Simulation summary

formula & space group & system & lab value & functional & remark & result \\
\hline
skutterudite Ge$_{3}$Ir$_{2}$Se$_{3}$ & - & - & - & r²SCAN+rVV10 & - & formation energy -0.5 eV per atom \\
Gd3GaO & Pnma & (001) surface & - & r2SCAN & - & workfunction 2.9 eV \\
TaOsTe$_{4}$ & Pmn2$_{1}$, No. 31 & - & - & r²SCAN+rVV10 & - & calculated bandgap energy 0.0 eV \\
TiNb2C3 & P-3m1 & spin-orbit: if heavy & - & phonons alone in r²SCAN, at 300 K & - & phonon-limited electrical resistivity at room temperature 22.08 μΩ cm; r2SCAN electron mean free path at room temperature, including any spin-orbit correction 4.4 nm \\
SrPdPtAs$_{2}$ & P2$_{1}$/c, No. 14 & (30-2) facet & - & r²SCAN+rVV10 & - & surface energy γ 0.9 J m-2 \\
Zr5Te6 & P-3m1 & - & - & r²SCAN, with independent particles & - & k (film, λ = 365 nm) 1.46; film refractive index at 365 nm 2.57 \\
ordered InTe$_{0.75}$Se$_{0.25}$ & P2/c, No. 13 & - & - & r²SCAN+rVV10 & without scattering by electrons; metallic, and in good metals electrons carry most of the heat; the lattice part leaves out scattering by electrons, so may be too high & κ$_{L}$ along a at room temperature (BTE, r2SCAN) 1.41 W/m-K; lattice thermal conductivity along the b axis at room temperature (BTE, r2SCAN) 1.28 W/m-K; c-axis lattice thermal conductivity at room temperature from the Boltzmann transport equation with r2SCAN 1.39 W/m-K; isotope-pure κ$_{ph}$ at room temperature, averaged over directions (BTE, r2SCAN) 1.35 W/m-K; lattice thermal conductivity along the most conductive direction at room temperature (BTE, r2SCAN) 1.44 W/m-K \\
La$_{4}$Rh$_{3}$Au & Pmm2, No. 25 & - & - & r2SCAN & - & volumetric mass density 8.94 g/cc; formation energy ΔE$_{cp}$ relative to the most competing phases 29 meV atom⁻¹; electronic DOS g(E$_{F}$) 0.58 per eV per atom \\
La$_{4}$SnBi$_{2}$ & I-42d, No. 122 & (312) facet & - & PBEsol & - & surface energy γ 0.9 J m-2 \\
Y$_{4}$Al$_{4}$O$_{11}$ & P1, No. 1 & - & - & r2SCAN & - & κ$_{L}$ along a at 600 K (BTE, r2SCAN) 4.75 W/m-K; lattice thermal conductivity along the b axis at 600 K (BTE, r2SCAN) 4.01 W/m-K; c-axis lattice thermal conductivity at 600 K from the Boltzmann transport equation with r2SCAN 5.24 W/m-K; thermal-conductivity-weighted median phonon mean free path at 600 K from r2SCAN BTE calculations 38.2 nm; isotope-pure κ$_{ph}$ at T = 600 K, averaged over directions (BTE, r2SCAN) 4.67 W/m-K; proportion of heat-carrying phonon scattering due to four-phonon interactions in an r2SCAN BTE calculation at 600 K 6.0 % \\
MnFe2Co4Ge & I4/mmm & (114) surface & - & r2SCAN & - & surface energy γ 2.4 J m-2 \\
FeCoP & Pnma, No. 62 & - & - & r²SCAN+DMFT at 600 K with a fixed double counting & - & change in resistivity ρ on lowering the assumed scattering rate from Γ to Γ/10 6 %; electronic contribution to the thermal conductivity of the paramagnetic phase at 600 K (DMFT) 6.8 W/m-K \\
Sm2TlH2 & I4/mmm & (102) surface & - & r2SCAN & - & surface energy γ 1.1 J m-2 \\
KVTeO$_{6}$ & P-31c, No. 163 & - & - & r2SCAN & without LO-TO splitting & top zone-centre optical mode 708 cm^-1 \\
RbZnScTe$_{3}$ & Cmcm, No. 63 & - & - & r²SCAN+rVV10 & - & magnetization M 0.0 μB per atom \\
spinel ZnGa$_{2}$O$_{4}$ & - & - & density = 6.17 g/cm³ (spinel, single crystal) & r²SCANh & - & calculated minimum direct band gap 4.41 eV; calculated energy gap including spin-orbit interaction 4.22 eV; volumetric mass density 6.24 g/cc; formation energy ΔE$_{cp}$ relative to the most competing phases -55 meV atom⁻¹ \\
YbMg$_{2}$Bi$_{2}$ & P-3m1, No. 164 & - & volume = 29.57 Å³/atom (173 K, diffraction) & r²SCAN+rVV10 & - & volume 29 A^3/atom \\
TiNbO$_{4}$ & Cmmm, No. 65 & - & - & PBEsol & - & magnetization M 0.0 μB per atom \\
CIPS (CuInP2S6) & Cc & - & - & HSE06 & - & calculated bandgap energy 2.6 eV \\
Er$_{3}$TlS & Pnma, No. 62 & (102) facet & - & r2SCAN & - & workfunction 3.5 eV \\
Mg2SnGeAs4 & I-4 & - & - & r2SCAN & - & magnetization M 0.0 μB per atom \\
alpha-HfSb$_{2}$ & - & spin polarization neglected & HfSb2 (Pnnm): volume = 24.00 Å³/atom (diffraction) & r²SCAN+rVV10 & - & volume 24 A^3/atom \\
Y$_{5}$Cd$_{4}$Al & P4/mmm, No. 123 & (110) facet & - & r2SCAN & - & surface energy γ 1.1 J m-2 \\
CdGa$_{4}$Sb$_{4}$S & R3m, No. 160 & temperature: 900, bands: hse06, doping: 19 & - & Boltzmann transport at a constant relaxation time (r²SCAN's bands fitted to HSE06's, with spin-orbit coupling) & - & S (p = 10¹⁹ cm⁻³, T = 900 K, constant τ) 268 μV/K; transport effective mass at a hole density of 10¹⁹ cm⁻³ and 900 K 0.37 m_0; p-type complexity factor N$_{v}$*K* at 900 K and p = 10¹⁹ cm⁻³ 0.6; p-type PF_max (900 K, τ = 10 fs) 14.6 μW/(cm K²); doping-optimized p-type power factor along the most favorable axis at 900 K for a 10 fs scattering time 19.9 μW/(cm K²); p-type PF_best/PF_worst at 900 K and the optimal doping for the best axis 5.3 \\